Heusler NbRu2Ga (Fm-3m) / HSE06 hybrid DFT / volume 14.4 Å³/atom
CaCd2Al2Se6 (P1) / HSE06 hybrid DFT / calculated band gap 2.60 eV
Cd6Se3TeS2 (P31m) / DFT (PBEsol) / mean electron effective mass 0.07 m_e
Ta2NbGe6 (C222) / r2SCAN meta-GGA / phonon-limited resistivity at 300 K 49.8 μΩ cm
Sb4AsPS4 (Cm) / DFT-LDA (remark: doubtful: it includes the strain energy of another functional's geometry) / energy of mixing from Sb2AsS2 and Sb2PS2 in the C2/m structure 3.996 meV/atom
chalcopyrite CuInSe2 (I-42d) / revPBE0 / calculated band gap 1.43 eV; vs lab value: band gap = 1.04 eV (chalcopyrite)
WTa2S5Te (Cm) / r2SCAN+D3(BJ) / mean distance from the Ta site to its 6 nearest neighbours 2.507 Å
ZrGeO4 (Cmmm) / DFT (PBEsol) / mean electron effective mass 0.37 m_e
Hf2NbCN2 (I4mm) / PET-OMat-S (machine-learned potential) / bulk modulus 257 GPa
ZrGaTl2 (I4/mmm) / r2SCAN-L / volume 22.3 Å³/atom
HfS3 (P21/m), +5.4% shear strain between [100] and [010] / r2SCANh / calculated smallest direct gap 1.809 eV; vs lab value: HfS3 (monoclinic ZrSe3-type, P21/m): smallest direct gap = 2.3 eV (nanostructure, UV-vis-NIR absorption)
double perovskite Ba2HoSbO6, (001) in-plane biaxial strain of -1.5% / PBE0-1/3 (remark: not the ground state) / largest spin moment on one atom 3.946 μB
Nb3Ga (Pmmn) / DFT (PBEsol) / volume 16.9 Å³/atom; vs lab value: Nb3Ga (Pm-3n): volume = 17.21 Å³/atom (diffraction)
BSiAsN4 (R3), in the BSiPN4 lattice / DD-RSH-CAM / calculated smallest direct gap 7.804 eV
Si6CSn2Ge3 (C2), -1.6% biaxial strain in the (001) plane / r2SCAN meta-GGA (remark: without LO-TO splitting) / highest zone-center phonon frequency 682 cm-1
RuRh3Al4 (P4/mmm) / DFT (PBEsol) / density of states within about 0.2 eV of the Fermi level 0.224 states/eV per atom / shear modulus (Hill average) 120.7 GPa / Young's modulus (Hill average) 304.7 GPa / elastic constant C11 370.4 GPa / elastic constant C12 136.7 GPa / elastic constant C13 135.0 GPa
InB3N4 (P-4m2) / mBEEF / hole mass (harmonic mean over directions) 0.747 m_e
GaAl4N5 (R3m) / GAM / hole mass (harmonic mean over directions) 0.728 m_e
TaVW4Mo2 (P-4m2) / r2SCAN meta-GGA / phonon-limited resistivity at 300 K 4.8 μΩ cm
Ca2Co2AgAuGe4 (C222) / HSE12s (remark: not the ground state) / calculated band gap 0.00 eV
PtZn2Cu4 (I4/mmm) / vdW-DF-cx / density of states within about 0.2 eV of the Fermi level 0.199 states/eV per atom
ZrTaAu8 (Cmmm) / DFT (PBEsol) / bulk modulus 170 GPa
CaLaTeSe (R3m) / PET-OMat-S (machine-learned potential) / shear modulus (Hill average) 28.44 GPa / Young's modulus (Hill average) 71.54 GPa / elastic constant C11 85.75 GPa / elastic constant C12 25.09 GPa / elastic constant C13 37.18 GPa / elastic constant C33 72.82 GPa
SrPbSeO6 (P312) / DFT (PBEsol) / lowest optical phonon at the zone centre (negative if imaginary) 77.60 cm⁻¹ / mean electronic relative permittivity 4.197 / long-wavelength refractive index (mean over directions) 2.049 / birefringence (extraordinary less ordinary index) -0.350
ZrRuCl6 (P31m) / DFT-LDA / volume 22.6 Å³/atom
Rb2NaAlF6 (P-3m1) / mBEEF / mean electron effective mass 0.62 m_e
CrAl5 (P6322) / SCAN+rVV10 / calculated band gap 0.00 eV
BaCaAuSb (F-43m) / TM / calculated band gap 0.52 eV
FrAgHgS2 (I-4m2) / DFT (PBEsol) / elastic constant C33 41.24 GPa / elastic constant C44 4.10 GPa / longitudinal speed of sound in a polycrystal 2.400 km/s
Zn2PN3 (Cmc21) / GLLB-SC / calculated band gap 4.23 eV; vs lab value: band gap = 4.2 eV (powder, N K-edge X-ray emission and absorption spectroscopy)
ZrSn2Te6 (R-3) / r2SCAN+D3(BJ) / density of states within about 0.2 eV of the Fermi level 0.630 states/eV per atom
CsLiTeBr6 (P312) / PBEsol+D3 / elastic constant C44 4.64 GPa / highest zone-centre vibration of the computed cell 302.4 cm⁻¹ / Poisson's ratio (Hill average) 0.386 / longitudinal speed of sound in a polycrystal 2.225 km/s / transverse speed of sound in a polycrystal 0.959 km/s / elastic Debye temperature 97.40 K